SevenNet-0 (machine-learned potential) gives Hf₄CO (I4₁md, tetragonal) (remark: without LO-TO splitting) a highest-frequency Γ mode without LO–TO splitting of 513 cm-1.
MACE-MPA-0 (machine-learned potential) predicts that Sr2MnN2O8 (C2/m) (remark: without LO-TO splitting) has a highest-frequency Γ mode without LO–TO splitting of 914 cm-1.
PET-MAD-S 1.6 (machine-learned potential) predicts that AlAuBaH₆ (F-43m, cubic) (remark: without LO-TO splitting) has a highest-frequency Γ mode without LO–TO splitting of 1235 cm-1.
SevenNet-0 (machine-learned potential) predicts that MgSnPbSe₃ (P2₁/m, monoclinic) (remark: without LO-TO splitting) has a highest-frequency Γ mode without LO–TO splitting of 253 cm-1.
PET-MAD-S 1.6 (machine-learned potential) predicts that AlCdH₅ (Immm, orthorhombic) (remark: without LO-TO splitting) has a highest-frequency Γ mode without LO–TO splitting of 1893 cm-1.
GGA-PBEsol gives HgNa₄P₂ (R-3m, rhombohedral) (under uniaxial strain of -1.5% in the [0001] direction) (remark: without LO-TO splitting) a highest-frequency Γ mode without LO–TO splitting of 349 cm-1. As measured, unstrained HgNa4P2 (R-3m) has a highest zone-centre phonon of 350 cm⁻¹ (powder, far-infrared absorption).
SevenNet-l3i5+D3(BJ) (machine-learned potential) predicts that Sr₅B₃O₉F (Cm, monoclinic) (remark: without LO-TO splitting) has a highest-frequency Γ mode without LO–TO splitting of 1254 cm-1.
MACE-MPA-0 (machine-learned potential) predicts that FeY₂BaO₆ (R-3, rhombohedral) (remark: without LO-TO splitting) has a highest-frequency Γ mode without LO–TO splitting of 530 cm-1.
r²SCAN gives AlB2-type TaB2 (P6/mmm) (+1.2% uniaxial strain along [11-20]) (remark: without LO-TO splitting) a highest-frequency Γ mode without LO–TO splitting of 801 cm-1.
PET-OMat-S (machine-learned potential) predicts that Zn₈NbTi₃ (P3m1, trigonal) (remark: without LO-TO splitting) has a highest-frequency Γ mode without LO–TO splitting of 304 cm-1.
GGA-PBEsol predicts that GaRh₂U₂ (P4/mbm, tetragonal) (remark: without LO-TO splitting) has a highest-frequency Γ mode without LO–TO splitting of 178 cm-1.
GGA-PBEsol gives Ni₂Lu (Fd-3m, cubic) (with the lattice vectors of ScNi₂) (remark: without LO-TO splitting) a highest-frequency Γ mode without LO–TO splitting of 347 cm-1.
GGA-PBEsol predicts that SrP₆ (Pm-3m, cubic) (remark: without LO-TO splitting) has a highest-frequency Γ mode without LO–TO splitting of 505 cm-1.
rVV10 gives Kr (P63/mmc) (-1% uniaxial strain along [1-100]) (remark: without LO-TO splitting) a highest-frequency Γ mode without LO–TO splitting of 66 cm-1.
PET-MAD-S 1.6 (machine-learned potential) gives Zn₂SnCdTe₄ (I-4, tetragonal) (remark: without LO-TO splitting) a highest-frequency Γ mode without LO–TO splitting of 172 cm-1.
PET-OMAD-S (machine-learned potential) gives W₂GaNaO₈ (P-3m1, trigonal) (remark: without LO-TO splitting) a highest-frequency Γ mode without LO–TO splitting of 1006 cm-1.
GGA-PBEsol predicts that TlLaTe₂ (R-3m, rhombohedral) (remark: without LO-TO splitting) has a highest-frequency Γ mode without LO–TO splitting of 138 cm-1.
GGA-PBEsol gives CdMgSeTe (R3m, rhombohedral) (biaxially strained by -2% in the (10-10) plane) (remark: without LO-TO splitting) a highest-frequency Γ mode without LO–TO splitting of 254 cm-1.
LDA predicts that LiYO₂ (P6₃/mmc, hexagonal) (remark: without LO-TO splitting) has a highest-frequency Γ mode without LO–TO splitting of 912 cm-1.
MACE-MPA-0 (machine-learned potential) gives PbB₂S₄ (I422, tetragonal) (remark: without LO-TO splitting) a highest-frequency Γ mode without LO–TO splitting of 685 cm-1.
GGA-PBEsol predicts that CuInSn6 (R-3) (remark: without LO-TO splitting) has a highest-frequency Γ mode without LO–TO splitting of 188 cm-1.
GGA-PBEsol predicts that CuScOS (R-3m, rhombohedral) (remark: without LO-TO splitting) has a highest-frequency Γ mode without LO–TO splitting of 501 cm-1.
PET-OMat-S (machine-learned potential) gives InCu₆Pt (P-6m2, hexagonal) (remark: without LO-TO splitting) a highest-frequency Γ mode without LO–TO splitting of 217 cm-1.
MACE-MPA-0 (machine-learned potential) gives NiPtCo₅Fe₅ (Imm2, orthorhombic) (remark: without LO-TO splitting) a highest-frequency Γ mode without LO–TO splitting of 266 cm-1.
r²SCAN+D3(BJ) predicts that C₁₀H₆O₆ (C2/c, monoclinic) (at p = 3 GPa) (remark: without LO-TO splitting) has a highest-frequency Γ mode without LO–TO splitting of 3338 cm-1.
GGA-PBEsol predicts that V₂CTe (P6₃/mmc, hexagonal) (remark: without LO-TO splitting) has a highest-frequency Γ mode without LO–TO splitting of 645 cm-1.
r²SCAN gives Ti2FePtCo2Al2 (P-4m2) (remark: doubtful; without LO-TO splitting) a highest-frequency Γ mode without LO–TO splitting of 389 cm-1.
MEAM (force field) gives Ni₇Co₅ (C2/m, monoclinic) (remark: without LO-TO splitting) a highest-frequency Γ mode without LO–TO splitting of 316 cm-1.
PET-MAD-S 1.6 (machine-learned potential) predicts that Sr₂HFBr₂ (P-4m2, tetragonal) (remark: without LO-TO splitting) has a highest-frequency Γ mode without LO–TO splitting of 837 cm-1.
MACE-MPA-0 (machine-learned potential) predicts that NiPtFe₆ (Fm-3m, cubic) (remark: without LO-TO splitting) has a highest-frequency Γ mode without LO–TO splitting of 248 cm-1.
SevenNet-0 (machine-learned potential) predicts that Ta₂NaCsO₆ (Amm2, orthorhombic) (remark: without LO-TO splitting) has a highest-frequency Γ mode without LO–TO splitting of 817 cm-1.
MACE-MPA-0 (machine-learned potential) gives Pb₃Sc₆Cd₂Mg (C2/m, monoclinic) (remark: without LO-TO splitting) a highest-frequency Γ mode without LO–TO splitting of 240 cm-1.